First-principles data

formula, space group, case, method, remark, result, observed
rhombohedral rubidium chlorate, R3m, -, r²SCAN+rVV10, -, lattice parameter a 6.022 Å; lattice constant c 7.898 Å, "a = 6.089, c = 8.174 Å (298 K, X-ray powder diffraction)"
Ba, Im-3m, -, r²SCAN+D4, -, C33 12.9 GPa; C44 9.2 GPa; C66 9.2 GPa, C44 = 10 GPa (bcc)
β-CdTeO3, Pnma, -, r2SCAN, -, formation enthalpy -1.2 eV per atom, "CdTeO3 (amorphous): formation enthalpy = -618 kJ/mol, or -1.28 eV/atom"
orthorhombic BaFe2Se3, Pnma, -, RPBE, in its own antiferromagnetic order, net magnetic moment μ 0.0 μB/atom, -
cubic silicon diphosphide, -, -, HSE06, -, formation enthalpy -0.2 eV per atom, -
zircon-type ScPO4, I41/amd, -, PBEsol, the highest of several in any direction, LO(Γ) frequency 1176 cm⁻¹, -
Co2MnSn, Fm-3m, -, vdW-DF2, -, formation enthalpy 0.0 eV per atom, "formation enthalpy = -62.5 kJ/mol (give or take 0.029, at 298 K, by direct synthesis calorimetry)"
monoclinic zirconium(IV) chloride, P2/c, -, revPBE, it relaxed far from the starting structure, volume per atom 49 Å³ per atom, volume = 27.82 Å³/atom (diffraction)
ZrSiS, P4/nmm, -, r2SCAN, "the same as without the splitting, since it is a metal in r²SCAN", highest Γ-point phonon frequency including LO-TO splitting 344 cm⁻¹, -
LiYF4, I41/a, -, LDA, -, calculated minimum direct band gap 8.15 eV, band gap = 10.48 eV
hexagonal Mn2Ti, P6_3/mmc, -, revPBE, -, formation enthalpy -0.3 eV per atom, "formation enthalpy = -86.75 kJ/mol (298 K, drop calorimetry)"
K2NiF4-type distrontium titanate, -, -, MS2, without LO-TO splitting, highest phonon wavenumber at q = 0 (without LO–TO splitting) 566 cm⁻¹, "highest zone-centre phonon = 578 cm⁻¹ (powder, Raman)"
B2 caesium iodide, -, -, r²SCAN0, -, static dielectric constant 7, static permittivity = 6.59
rocksalt sodium bromide, -, -, optB86b-vdW, -, compressional wave velocity vp 3.50 km s⁻¹; transverse sound velocity vt 2.02 km s⁻¹; T_Debye 222 K, "longitudinal speed of sound = 3.33 km/s (298 K), transverse speed of sound = 1.912 km/s (rock salt, 300 K, Hill average of single-crystal elastic constants, ultrasonic pulse), Debye temperature = 224 K (calorimetric, from low-temperature T^3 dependence)"
HgF2, Fm-3m, -, revPBE+D3, -, volume per atom 15 Å³ per atom, volume = 14.17 Å³/atom (diffraction)
antifluorite dipotassium telluride, -, on the r2SCAN+rVV10 structure, r²SCAN0, -, calculated minimum direct band gap 3.90 eV, -
cubic cobalt triphosphide, Im-3, -, vdW-DF2, -, formation enthalpy -0.3 eV per atom, formation enthalpy = -48.9 kcal/mol (298 K)
cubic BaZrO3, Pm-3m, -, r²SCAN+D3, without LO-TO splitting, highest phonon wavenumber at q = 0 (without LO–TO splitting) 505 cm⁻¹, "highest zone-centre phonon = 516 cm⁻¹ (cubic perovskite, single crystal, infrared reflectivity with Kramers-Kronig analysis)"
monoclinic chromium difluoride, P2_1/c, -, PBE, -, volume per atom 14 Å³ per atom, volume = 12.96 Å³/atom (diffraction)
monoclinic Nb2O15Pb2Se4, C2/c, -, SCAN, -, calculated E_gap 3.0 eV, Nb2O15Pb2Se4 (monoclinic): band gap = 3.15 eV
rhombohedral neodymium aluminum oxide, R-3c, -, PBE0, -, lattice parameter a 5.328 Å; lattice constant c 12.886 Å, "a = 5.322, c = 12.929 Å (neutron powder diffraction)"
C15 lanthanum dialuminide, -, -, PBE0, -, formation enthalpy -0.6 eV per atom, formation enthalpy = -150.62 kJ/mol (298 K)
tetragonal Ag2Lu, I4/mmm, -, "PET-MAD (a learned potential that was trained on r²SCAN), at its own relaxed structure and not DFT's", -, formation enthalpy -0.3 eV per atom, -
Sn4As3, R-3m, -, r²SCAN+D3, -, volume per atom 25 Å³ per atom, volume = 24.76 Å³/atom (diffraction)